First-principles data

| Crystal | Symmetry | Method | Result | experiment |
|---|---|---|---|---|
| Ba6BiB3S12 | P21/c | r2SCAN+rVV10 | volume 25 Å³/atom | volume = 25.68 Å³/atom (293 K, diffraction) |
| 6H-perovskite Ba3MgSb2O9 | - | RPBE | electronic permittivity 3.95 | - |